Task: estimate the r2SCAN result for the (010) surface of GaAl2N3 (space group Cc) (14.1 Å film).
Answer: CBM depth below vacuum 3.00 eV

Q: What does r2SCAN give for the (001) facet of Ge1 Ir1 La1 (space group #198) (12.9 Å thick film)?
A: The ⟨dNN⟩ is 2.570 Å, the vertical distance between the film's topmost and bottommost nuclei is 11.64 Å and the minimum nearest-neighbour distance is 2.359 Å.

Task: estimate the PBEsol+DMFT result for W3VS6Se2 (space group Imm2).
Answer: max. long-lived d moment (PM state) 0.281 Bohr magnetons and largest instantaneous d-shell magnetic moment 1.806 Bohr magnetons

Q: What does r2SCAN+D3(BJ) give for a two-dimensional structure of Ga1 Sb1 Se2 Te1 (space group #6) (1-layer slab) (remark: doubtful)?
A: The CBM depth below vacuum is 4.90 eV.

Q: What does PET-OMat-S (machine-learned potential) give for VIrGa (space group P-62m)?
A: The C44 is 66.05 GPa, the Poisson's ratio (Voigt–Reuss–Hill average) is 0.321, the polycrystalline longitudinal sound velocity is 5.057 km/s, the speed of sound (shear waves, polycrystal) is 2.597 km/s and the elastic Debye temperature θD is 356.9 K.

Q: What does PET-OMAD-S (machine-learned potential) give for a neutral silver vacancy in Ag2 Cd1 Ge1 S4 (space group #121) (pure-element reservoirs, 32-atom supercell)?
A: The E_form is 0.58 eV.

Task: estimate the r2SCAN result for a neutral magnesium self-interstitial in In7 Mg1 (space group #225) (32 atoms per supercell).
Answer: largest host-atom relaxation distance 2.501 Å

Q: What does HISS give for a two-dimensional structure of Se2 Sn1 Zn1 (space group #186) (2L)?
A: The computed minimum vertical band gap is 1.554 eV.

Task: estimate the optB88-vdW result for a thin (100)-oriented layer of Al1 In1 Sr1 Te4 (~12 Å thick, indexed on the ordered crystal's axes, outermost Te replaced by Se).
Answer: ionization potential 5.65 eV

Task: estimate the r2SCAN+D3(BJ) result for the (100) facet of F2 O3 Sr2 Ti1 (space group #129) (3.8 Å thick film).
Answer: computed VBM–CBM gap 4.41 eV
In experiments on bulk F2 O3 Sr2 Ti1 (P4/nmm), the band gap is 3.36 eV (powder, 295 K, diffuse reflectance).

Q: What does r2SCAN give for a neutral Bi interstitial in In2BiTe (space group R-3m) (28-atom cell) (remark: doubtful)?
A: The density of states within about 0.4 eV of the Fermi energy is 0.348 states/eV per atom.

Q: What does LDA give for oxygen replacing fluorine (site 2 of 3) in Ca1 Cr1 F5 (space group #15) (1/20 substitution)?
A: The computed width of the largest electronic gap close to EF is 0.409 eV and the computed electronic gap between occupied and empty levels is 0.409 eV.

Task: estimate the HSE06 result for the (112̄0) facet of Al3 As1 Ga1 N3 (space group #156) (4.9 Å thick film).
Answer: CBM depth below vacuum 3.62 eV

Q: What does PET-OMat-S (machine-learned potential) give for a neutral calcium vacancy (7-fold site) in Ca5 In1 Si2 (space group #69) (pure-element reservoirs, 32-atom supercell)?
A: The E_form is 2.18 eV.

Task: estimate the PBEsol result for CdInGaSiAs4 (space group I-4).
Answer: compression modulus 64 GPa

Q: What does r2SCAN give for indium replacing manganese (next to 4 Br and 2 S) in Bi1 Br1 Mn1 S2 (space group #12) (1/6 substitution) (remark: not the ground state)?
A: The net spin magnetization integrated over the cell is 24 Bohr magnetons and the maximum local spin moment is 4.556 Bohr magnetons.